Task: estimate the PET-OMat-S (machine-learned potential) result for Ti$_{2}$CN (#8).
Answer: volume 9.9 Å³/atom

Task: estimate the PBE+D3(BJ) result for ScIn2P2Sb (P-6m2) (on the lattice of ScIn2P2As).
Answer: mean distance to the nearest neighbour 2.606 Å and mean distance from the Sb site to its 5 nearest neighbours 2.849 Å

Q: What does PBE+D4+U give for Zn$_{3}$S$_{2}$Se (#119) (remark: without LO-TO splitting)?
A: The highest zone-center phonon is 324 cm-1.

Task: estimate the DFT (PBE) result for Sn$_{3}$Ge$_{4}$Te$_{7}$ (#12).
Answer: volume 29.6 Å³/atom

Q: What does DFT (PBE) give for AuSmSi (#129)?
A: The density of states within about 0.2 eV of the Fermi level is 2.745 states/eV per atom, the spin polarisation near the Fermi level is 76.54 % and the largest spin moment on one atom is 5.419 μB.

Task: estimate the DFT (r2SCAN) result for hexagonal close-packed zinc.
Answer: volume 14.4 Å³/atom
Measurements on Zn (P63/mmc) find a volume of 15.21 Å³/atom (diffraction).

Q: What does DFT (PBE) give for Ni$_{3}$Nb$_{2}$Ge (#194)?
A: The largest spin moment on one atom is 0.470 μB.

Task: estimate the PET-OMat-S (machine-learned potential) result for Ag$_{2}$Mo$_{5}$ (#69) (-0.75% biaxial strain in the (001) plane).
Answer: volume 16.1 Å³/atom

Q: What does DFT (r2SCAN) give for VMn$_{2}$RbO$_{7}$ (#13)?
A: The magnetic moment is 0.55 μB/atom.

Task: estimate the CHGNet 0.3.0 (machine-learned potential) result for SnNi$_{4}$Lu (#216).
Answer: volume 14.2 Å³/atom
Experimentally, it has a volume of 14.18 Å³/atom (diffraction).

Q: What does DFT (r2SCAN) give for Ca4GeN4 (P21/c) (-1.5% biaxial strain in the (010) plane)?
A: The longest distance from N to its first shell of neighbours is 1.939 Å and the strain normal to the (010) plane is 0.779 %.

Q: What does DFT (PBE) give for a free-standing 2D crystal of Ga$_{2}$Sb$_{2}$S$_{3}$Te$_{3}$ (on the lattice of Sc2Sb2S3Te3) (remark: doubtful)?
A: The electron affinity is 4.61 eV.

Q: What does PBE+D3(BJ) give for GaInS$_{2}$ (#187) (at 1 GPa)?
A: The lowest optical phonon at the zone centre (negative if imaginary) is 25.32 cm⁻¹.

Task: estimate the EAM (force field) result for W$_{3}$Ta (#223) (+1% biaxial strain in the (110) plane).
Answer: energy relative to the unstrained cell 4.843 meV/atom and mean in-plane stress, positive in tension 4.609 GPa

Task: estimate the GFN1-xTB (tight binding) result for Ga4Al2P3As3 (P3m1) (+1% uniaxial strain along [11-20]).
Answer: energy relative to the unstrained cell 0.591 meV/atom and uniaxial stress, positive in tension 0.866 GPa

Q: What does DFT (PBEsol) give for lanthanum fluoride (#164) (at 12 GPa)?
A: The lowest optical phonon at the zone centre (negative if imaginary) is 72.06 cm⁻¹, the mean electronic relative permittivity is 2.613, the long-wavelength refractive index (mean over directions) is 1.617 and the birefringence (extraordinary less ordinary index) is 0.022.
When LaF3 (P-3c1) at ambient pressure is measured, the refractive index is 1.613 (at 435 nm).